Calculated properties

With GGA-PBEsol, we obtain for tetragonal MgHgSe₂ (P-4m2) a volume of 27.5 Å³/atom.

With r²SCAN, we obtain for monoclinic KAgPCl₆ (C2) a volume of 27.6 Å³/atom.

With r²SCAN, we obtain for tetragonal LiAg₃I₄ (I-42m) (+3% (001) biaxial strain) a volume of 35.1 Å³/atom.

With HSE, we obtain for monoclinic Na₂PbGeSe₄ (Cm) (+0.75% (010) biaxial strain) a volume of 25.8 Å³/atom.

Calculations on tetragonal Cs₂KRbCa₄Sb₄ (I4mm) (uniaxial [100] strain of -1%) with MACE-MPA-0 (machine-learned potential) yield a volume of 40.9 Å³/atom.

With HSE, we obtain for cubic Cu₃PSe₄ (copper selenophosphate) (P-43m) (+0.5% (001) biaxial strain) a volume of 20.9 Å³/atom. Experimentally, unstrained Cu3PSe4 (Pmn21) has a volume of 20.39 Å³/atom (diffraction).

Calculations on rhombohedral PdGaO₂ (R-3m) with DFT-LDA yield a volume of 10.9 Å³/atom.

Calculations on rhombohedral Ti₃WC₄ (R-3m) with r²SCAN yield a volume of 10.2 Å³/atom.

Calculations on monoclinic RbCsAg₃AuP₂ (Cm) with r²SCAN yield a volume of 32.3 Å³/atom.

Calculations on trigonal Cd₂HgZnTe₄ (P3m1) with rMS-RPBEl yield a volume of 34.1 Å³/atom.

With r²SCAN, we obtain for rhombohedral CuAlTe₂ (copper aluminum telluride) (R-3m) a volume of 22.5 Å³/atom.

Calculations on cubic Nb₂MnRu (Fm-3m) with GGA-PBEsol yield a volume of 14.7 Å³/atom.

Calculations on rhombohedral BiSb₃ (R-3m) with HISS yield a volume of 32.9 Å³/atom.

Calculations on rhombohedral NaAgC₂N₂ (R-3m) with GAM yield a volume of 19.2 Å³/atom. Experimentally, NaAgC2N2 (C2/c) has a volume of 17.61 Å³/atom (diffraction).

With MACE-MPA-0 (machine-learned potential), we obtain for tetragonal CoNiZn₂ (I4/mmm) a volume of 12.1 Å³/atom.

With r²SCAN, we obtain for orthorhombic HfTi₅In₂ (Cmmm) a volume of 18.7 Å³/atom.